Simulation summary

Sr2ZrSnO6 (space group I4/m) ((100) in-plane biaxial strain of -0.75%) was studied in DFT-PBEsol (remark: doubtful), where its reciprocal of the direction-averaged inverse hole effective mass equals 2.342 m₀.
Experiment gives CdSe (F-43m) a zone-centre TO phonon of 169 cm⁻¹ (zincblende, 300 K). sphalerite-type CdSe was studied in PBE+D3(BJ) (remark: without LO-TO splitting), where its highest Γ-point phonon frequency equals 167 1/cm.
Ba4InNbO8 (space group C2/m) (+2% biaxial strain in the (100) plane) was studied in DFT-r2SCAN (remark: doubtful), where its reciprocal of the direction-averaged inverse hole effective mass equals 1.772 m₀.
Within SevenNet-0 (machine-learned potential), Cs2CuBiF6 (space group P4/mmm) is found to have a C44 of 7.28 GPa, a Poisson's ratio νH in the Hill approximation of 0.278, a polycrystalline P-wave velocity of 2.745 km/s, an isotropic aggregate VS of 1.522 km/s and a θD from the mean sound velocity of 182.2 K.
Ca2TiSnO6 (space group P4/mmm) was studied in DFT-PBE (remark: doubtful), where its conduction-band effective mass equals 1.88 m₀.
In experiments on SbPO5 (C2/c), the volume is 12.35 Å³/atom (diffraction). Within DFT-PBE, SbPO5 (space group Cc) is found to have a mean atomic volume of 17.5 Å³ per atom.
SnGeO4 (space group F-43m) was studied in DFT-PBE, where its εs equals 6.4.
CrHfCN (space group P4/mmm) (constrained to the TiHfCN lattice) was studied in DFT-PBE, where its density of electronic states g(E) within roughly 0.2 eV on either side of the Fermi level equals 0.389 states/eV per atom, its average band velocity magnitude at EF equals 4.286 10⁵ m/s, its spin polarization around the Fermi energy equals 45.68 % and its largest local magnetic moment (spin contribution) equals 2.445 μ_B.
Within optB86b-vdW, InNaSe (space group P4/mmm) is found to have an average band velocity magnitude at EF of 6.463 10⁵ m/s.
Within DFT-PBE, Mn2GaAlGe2 (space group P4mm) ((110) in-plane biaxial strain of -1.6%) (remark: doubtful: it includes the strain energy of another functional's geometry) is found to have an E_strain of 20.70 meV/atom.
As measured, LaMn2Si2 (I4/mmm) has a net moment of 0.688 μB/atom (give or take 0.08, the ferromagnetic component of a canted order, at 3 K, by neutron diffraction, on a powder). Within revPBE, LaMn2Si2 (space group I4/mmm) ((001) in-plane biaxial strain of -3%) is found to have a total magnetic moment per atom of 0.66 μB per atom.
NaCl-type BaS (+1.5% biaxial strain parallel to (001), zero out-of-plane strain) was studied in DFT-PBEsol (remark: doubtful), where its conduction-band effective mass equals 0.42 m₀.
Within DFT-r2SCAN, NiCoO2 (space group R-3m) (constrained to the PtCoO2 lattice) is found to have an average band velocity magnitude at EF of 1.437 10⁵ m/s and a largest local magnetic moment (spin contribution) of 2.539 μ_B.
Experiment gives PVO4 (Cmcm) an ordered moment of 0.8 μB (for V, 2 K, neutron powder diffraction). Within DFT-PBEsol, CrVO4-type PVO4 (space group Cmcm) is found to have a density of electronic states g(E) within roughly 0.4 eV on either side of the Fermi level of 0.456 states/eV per atom, a spin polarization around the Fermi energy of 99.97 % and a largest local magnetic moment (spin contribution) of 1.869 μ_B.
A free-standing 2D crystal of SnCdSe2 (uniaxial ε = +0.75% along the shortest lattice translation) was studied in r2SCAN+D3(BJ) (remark: doubtful), where its ionization energy equals 5.68 eV.
Within HSE06@PBE, GaAlN2 (space group R3m) is found to have a computed E_gap of 4.03 eV.
Within DFT-PBE, BaPdZnAs2 (space group C2/m) ((001) in-plane biaxial strain of +0.8%) is found to have a lattice constant a of 13.12 Å, a unit-cell edge length b of 4.329 Å, a cell length c of 8.611 Å, a mass density of 6.637 g/cc, an average nearest-neighbor distance of 2.737 Å and a shortest As–neighbor distance in the first coordination shell of 2.543 Å.
Within DFT-PBEsol, HfTiSi2 (space group Pmc21) is found to have a mass density of 7.479 g/cc, an average nearest-neighbor distance of 2.517 Å, a lattice constant a of 3.690 Å, a unit-cell edge length b of 5.097 Å, a cell length c of 6.669 Å and a ⟨dNN⟩ (Hf site, 7-fold coordination) of 2.680 Å.
As measured, Zn0.6Mg0.4O (alloy, wurtzite, P63mc) has an optical gap of 4.35 eV (film, 298 K, approximate, excitonic absorption edge, barrier layers, optical transmittance). Within mBJ, Mg2Zn3O5 (space group Cm) is found to have a computed E_gap of 3.41 eV.
Experimentally, unstrained SrTiO3 (Pm-3m) has a band gap of 3.2 eV (powder, photoelectrochemical photocurrent spectrum). SrTiO3 (space group Amm2) (constrained to the BaTiO3 lattice) was studied in HSEsol, where its computed E_gap equals 3.75 eV.
CdCl2-type MnCl2 (space group R-3m) (constrained to the CdCl2 lattice) was studied in rev-vdW-DF2, where its average nearest-neighbor distance equals 2.585 Å and its ⟨dNN⟩ (Mn site, 6-fold coordination) equals 2.585 Å.
ZrPdS4 (space group P2/m) was studied in r2SCAN+rVV10, where its mean atomic volume equals 20.6 Å³ per atom.
Within PBE+D3(BJ), NbWSe4 (space group C2/m) (+2% biaxial strain parallel to (100), zero out-of-plane strain) is found to have an average nearest-neighbor distance of 2.559 Å, a shortest Se–neighbor distance in the first coordination shell of 2.545 Å and a longest Se–X distance (X = first-shell neighbor) of 2.615 Å.
KMgNiO6I (space group P312) was studied in mBJ, where its conduction-band effective mass equals 1.34 m₀.